DFT results

With DFT-PBE, we obtain for LaTe (lanthanum monotelluride) [#225] (lattice fixed to that of LaSe) a density of states within about 0.2 eV of the Fermi level of 0.573 states/eV per atom and a mean Fermi velocity of 7.556 10⁵ m/s.
With DFT-PBE, we obtain for SnGe3 [P3m1] (+1.5% shear strain between [1-100] and [0001]) a density of states within about 0.2 eV of the Fermi level of 0.084 states/eV per atom, an energy relative to the unstrained cell of 0.537 meV/atom and a shear stress of 0.425 GPa.
Calculations on CeSb (cerium antimonide) [#225] with DFT (LDA) (remark: doubtful) yield a density of states within about 0.2 eV of the Fermi level of 4.341 states/eV per atom and a spin polarisation near the Fermi level of 96.37 %.
Calculations on WMoO6 [P4/mmm] (at 7.5 GPa) with optB88-vdW (remark: doubtful) yield a density of states within about 0.2 eV of the Fermi level of 0.090 states/eV per atom.
With DFT-PBE, we obtain for OsCaO2Se [#123] (external pressure of 6 GPa) (remark: doubtful) a density of states within about 0.2 eV of the Fermi level of 0.435 states/eV per atom.
With DFT-PBEsol, we obtain for bcc cobalt a density of states within about 0.2 eV of the Fermi level of 1.526 states/eV per atom, a mean Fermi velocity of 3.140 10⁵ m/s, a spin polarisation near the Fermi level of -80.19 % and a largest spin moment on one atom of 1.790 μB. When Co (Im-3m) is measured, the ordered moment is 1.7 μB (film, for Co).
Calculations on AlZr2C MAX phase [#194] with LAK yield a density of states within about 0.2 eV of the Fermi level of 0.304 states/eV per atom.
Calculations on TiPtSiP [P4/nmm] (on the lattice of ZrPtSiP) with DFT-PBEsol yield a density of states within about 0.2 eV of the Fermi level of 0.516 states/eV per atom.
With DFT-PBEsol, we obtain for WTiN2 [#166] a density of states within about 0.2 eV of the Fermi level of 0.516 states/eV per atom and a mean Fermi velocity of 6.118 10⁵ m/s.
With DFT-PBE, we obtain for W2MoCrC4 [Pmm2] a density of states within about 0.2 eV of the Fermi level of 0.216 states/eV per atom.
With PBEsol+D3(BJ), we obtain for NaTl-type LiCd [Fd-3m] a density of states within about 0.2 eV of the Fermi level of 0.309 states/eV per atom and a mean Fermi velocity of 10.77 10⁵ m/s.
Calculations on NbTaHfC3 [#156] (lattice fixed to that of VTaNbC3) with DFT (LDA) yield a density of states within about 0.2 eV of the Fermi level of 0.254 states/eV per atom.
With DFT-PBE, we obtain for CuBSi [#194] a density of states within about 0.2 eV of the Fermi level of 0.154 states/eV per atom.
With DFT (LDA), we obtain for a 2D form of MoNbS4 a density of states within about 0.2 eV of the Fermi level of 0.491 states/eV per atom.
Calculations on ReVS2Te2 [#187] (external pressure of 1 GPa) with r²SCAN+rVV10 yield a density of states within about 0.2 eV of the Fermi level of 0.387 states/eV per atom, a spin polarisation near the Fermi level of -13.80 % and a largest spin moment on one atom of 1.005 μB.
With DFT-PBE, we obtain for BaSrNb2O6 [Fm-3m] a density of states within about 0.2 eV of the Fermi level of 0.253 states/eV per atom.
Calculations on CaPd2P2 [I4/mmm] with DFT (LDA) yield a density of states within about 0.2 eV of the Fermi level of 0.354 states/eV per atom.
Calculations on Pt2CoSi6 [#71] (lattice fixed to that of CoNi2Si6) with DFT (LDA) yield a density of states within about 0.2 eV of the Fermi level of 0.145 states/eV per atom.
With LDA (VWN), we obtain for Nb2Ta3C5 [#166] a density of states within about 0.2 eV of the Fermi level of 0.331 states/eV per atom.
Calculations on BiPb [#123] (biaxially strained by -3% in the (110) plane) with PW91 yield a density of states within about 0.2 eV of the Fermi level of 0.522 states/eV per atom and a mean Fermi velocity of 10.69 10⁵ m/s.
With DFT-PBE, we obtain for CrVH [#8] (biaxially strained by +4.5% in the (001) plane) a density of states within about 0.2 eV of the Fermi level of 0.641 states/eV per atom, a mean Fermi velocity of 2.930 10⁵ m/s, an energy relative to the unstrained cell of 31.71 meV/atom and a mean in-plane stress, positive in tension of 12.10 GPa.
With TPSS, we obtain for Mn2PCl [#156] (ISPIN = 1) a density of states within about 0.2 eV of the Fermi level of 0.899 states/eV per atom and a mean Fermi velocity of 1.853 10⁵ m/s.
With DFT-r2SCAN, we obtain for NbW7 [#115] a density of states within about 0.2 eV of the Fermi level of 0.438 states/eV per atom.
With DFT-PBEsol, we obtain for CuGaO2 (copper gallium oxide) [#156] a density of states within about 0.2 eV of the Fermi level of 0.418 states/eV per atom, a mean Fermi velocity of 1.255 10⁵ m/s, a largest spin moment on one atom of 0.068 μB and a spin polarisation near the Fermi level of -14.18 %.